Calculated properties

MACE-MPA-0 (machine-learned potential) predicts that Cl4Li10NP (space group Pm) has a bulk elastic modulus of 29 GPa.

DFT (PBEsol) predicts that Sb4Se3Te3 (space group C2/m) has a minimum distance between any two atoms of 2.762 Å.

MEAM (force field) gives a (110)-oriented surface of Fe2MnNi3 (space group Pmmm) (6.1 Å film) a surface energy of 1.83 J m-2.

non-SCC DFTB (tight binding) predicts that alpha-cristobalite silica has an atomic volume of 13.5 A^3/atom. When it is measured, the volume is 14.35 Å³/atom (diffraction).

DFT (PBEsol) predicts that CoRh (space group C2/m) has a calculated electronic band gap of 0.00 eV.

PET-OMat-S (machine-learned potential) predicts that FeMnPt6 (space group Fm-3m) (remark: not the ground state) has a bulk elastic modulus of 204 GPa.

PBEsol+D3(BJ) gives the point defect P(C) in zinc-blende germanium carbide (12.5% P) a calculated largest eigenvalue gap in the neighborhood of the Fermi level of 0.295 eV and a calculated energy gap between occupied and unoccupied states of 0.000 eV.

DFT (r2SCAN) gives a (110)-oriented surface of MnP4Rh (space group P2/m) (9.7 Å film) (remark: doubtful) a surface energy of 1.11 J m-2.

DFT (PBEsol) gives the (110) surface of chalcopyrite CdSnAs2 (space group I-42d) (8.6 Å film) an E_vac − E_CBM of 4.35 eV. Measurements on CdSnAs2 (I-42d) find an electron affinity of 4.9 eV.

PBE+D3(BJ) predicts that a sheet of HfSSe (space group P21/m) (2 layers) has an effective mass of electrons of 0.38 m0.

DFT (PBE) predicts that a neutral Cu interstitial in zinc-blende ZnS (space group F-43m) (32-atom cell) has a displacement d_max of the most displaced host atom of 0.096 Å.

DFT (PBEsol) predicts that a (100)-oriented surface of InN6Sc5 (space group C2/m) (14.3 Å film) has a surface energy of 2.85 J m-2.

DFT (PBEsol) predicts that a (001)-oriented surface of indium antimonide (space group Pa-3) (7.9 Å film) has a mean NN distance of 2.793 Å, a slab thickness between the outermost nuclei of 6.637 Å and a minimum distance between any two atoms of 2.781 Å.

PW91 gives the (001) surface of TiO2(B) (space group C2/m) (6.3 Å film) an E_vac − E_CBM of 4.18 eV. When TiO2 (rutile, P42/mnm) is measured, the electron affinity is 3.9 eV (approximate).

DFT (LDA) predicts that the neutral point defect v(O) (site 2 of 6) in monoclinic tungsten trioxide (space group P2_1/c) (32-atom cell) (remark: doubtful) has a total magnetic moment per cell of 0.277 μ_B and a maximum site-projected spin moment of 0.057 μ_B.

DFT (PBE) predicts that CHf2O (space group R-3m) has a density of electronic states g(E) within roughly 0.4 eV on either side of the Fermi level of 0.270 states/eV per atom.